Simulation summary

At the r2SCAN level, CsSc6Fe2Os2Te2 in P4/mmm, No. 123 shows a bulk modulus of 44 GPa.

According to r2SCAN+U, Sc7W3O20 in Cmmm, No. 65 has a bulk modulus of 193 GPa.

At the r2SCAN level, Ca6ZrO8 in Cmc2_1, No. 36 shows a bulk modulus of 96 GPa.

At the r2SCAN level, Ba4Sb2O in Pcca shows a bulk modulus of 25 GPa.

At the r2SCAN+rVV10 level, AuInTe2 in P-4m2 shows a bulk modulus of 50 GPa.

According to r2SCAN, WNi9Zn2 in I4/mmm has a bulk modulus of 209 GPa.

At the r2SCAN level, LiMnPd2 in Fm-3m, No. 225 shows a bulk modulus of 112 GPa.

According to PBEsol, ZnTa2O6 in C2, No. 5 has a bulk modulus of 108 GPa.

At the r2SCAN level, Li6InN3 in Pnma shows a bulk modulus of 81 GPa.

Experiment gives La2O3 (P-3m1) a bulk modulus of 113 GPa (powder, high-pressure equation of state). According to r2SCAN, La2O3 in P-4m2 has a bulk modulus of 95 GPa.

According to r2SCAN+rVV10, Y2Zr4C5F2 in R-3m, No. 166 has a bulk modulus of 144 GPa.

According to r2SCAN+rVV10, Nb3S4 in P6_3/m, No. 176 has a bulk modulus of 99 GPa.

At the r2SCAN level, NiPd3AlSi3 in R3 shows a bulk modulus of 175 GPa.

At the r2SCAN+rVV10 level, Na2Sr3NdCuZn4Si5 in R3m shows a bulk modulus of 44 GPa.

According to r2SCAN, Th2ZrN4 in Pbam, No. 55 has a bulk modulus of 185 GPa.

At the r2SCAN level, NbAl2 in Cmmm shows a bulk modulus of 136 GPa.

According to r2SCAN, TaNb2AuC2S in P-6m2, No. 187 has a bulk modulus of 199 GPa.

At the r2SCAN+U level, SrMg6Al6Ti2O20 in R-3 shows a bulk modulus of 176 GPa.

At the r2SCAN level, Hf2AlB6 in P6/mmm, No. 191 shows a bulk modulus of 228 GPa.

According to r2SCAN, Nb12SnSi5C6 in P-62m has a bulk modulus of 207 GPa.

At the r2SCAN level, CdTi4(AsO4)6 in R-3, No. 148 shows a bulk modulus of 61 GPa.

According to r2SCAN+rVV10, ordered Mg0.25Zn0.75Te0.25S0.75 in Pmn2_1, No. 31 has a bulk modulus of 66 GPa.

At the r2SCAN+rVV10 level, CsCdAl2As3 in Ama2, No. 40 shows a bulk modulus of 54 GPa.

At the r2SCAN level, Ti2TaO2N in Pmm2, No. 25 shows a bulk modulus of 249 GPa.

According to r2SCAN+rVV10, LiGeSi2As3 in P63/m has a bulk modulus of 23 GPa.

At the r2SCAN level, NiHg3Pb in R-3m shows a bulk modulus of 60 GPa.

At the r2SCAN level, Ti3Ir2Au2 in I4/mmm, No. 139 shows a bulk modulus of 184 GPa.

At the r2SCAN level, Zr6Ga2C in P2_1/c, No. 14 shows a bulk modulus of 107 GPa.

According to r2SCAN+rVV10, Li3InSe2Cl2 in P-4m2 has a bulk modulus of 31 GPa.

At the r2SCAN level, FrPaO3 in Pm-3m, No. 221 shows a bulk modulus of 141 GPa.

At the r2SCAN+U level, K2VO(P2O7) in P4bm, No. 100 shows a bulk modulus of 56 GPa.

According to r2SCAN+rVV10, HfSiO4 in I41/amd has a bulk modulus of 243 GPa.